When TiCo (Pm-3m, #221) is calculated with r²SCAN (remark: not the ground state), the V/N is 13.3 A^3/atom.
We ran MACE-MPA-0 (machine-learned potential) on FeCo2Ir2ZnGa2 (P4mm, #99) and found that its V/N is 13.0 A^3/atom.
We ran SevenNet-0 (machine-learned potential) on CaZn2As2 (P4/nmm, #129) and found that its V/N is 20.6 A^3/atom. Experimentally, CaZn2As2 (P-3m1) has a volume of 21.03 Å³/atom (diffraction).
We ran MACE-MPA-0 (machine-learned potential) on La3TiAl2O9 (P-3m1, #164) and found that its V/N is 11.5 A^3/atom.
We ran r2SCAN+D3(BJ) on lutetium dodecaboride (Fm-3m, #225) and found that its V/N is 7.8 A^3/atom.
We ran r²SCAN on Pt2ZnGe2 (P-3m1, #164) (at 4 GPa) and found that its V/N is 16.3 A^3/atom.
When Ag3Hg2F7 (I4/mmm) (at 16 GPa) is calculated with BEEF-vdW, the V/N is 14.0 A^3/atom.
When hexagonal lanthanum oxysulfide (+4.5% biaxial strain in the (0001) plane) is calculated with MACE-MPA-0 (machine-learned potential), the V/N is 20.9 A^3/atom. As measured, unstrained La2O2S (P-3m1) has a volume of 19.70 Å³/atom (diffraction).
When BaTi2TlO6 (Cm, #8) is calculated with r²SCAN, the V/N is 15.8 A^3/atom.
We ran PET-OMat-S (machine-learned potential) on ScCu2Al3 (P6/mmm) and found that its V/N is 15.9 A^3/atom.
When TiNb2Ru4Al (R3m) (R3m order with 25% unlike pairs) is calculated with GGA-PBEsol, the V/N is 14.6 A^3/atom.
When KRbU2O6 (Fm-3m, #225) (+3% uniaxial strain along [111]) is calculated with r²SCAN, the V/N is 16.2 A^3/atom.
When Al7Sb5As2 (R3m, #160) (-1% biaxial strain in the (0001) plane) is calculated with GGA-PBEsol, the V/N is 27.1 A^3/atom.
We ran MACE-MPA-0+D3(BJ) (machine-learned potential) on La3Y2LuO9 (P3m1, #156) and found that its V/N is 14.7 A^3/atom.
When MgPb3S3Se (R3m, #160) (+3% biaxial strain in the (0001) plane) is calculated with AM05, the V/N is 25.2 A^3/atom.
We ran r²SCAN on lead zirconate (Amm2, #38) and found that its V/N is 14.7 A^3/atom. Measurements on PbZrO3 (Amm2) find a volume of 14.36 Å³/atom (diffraction).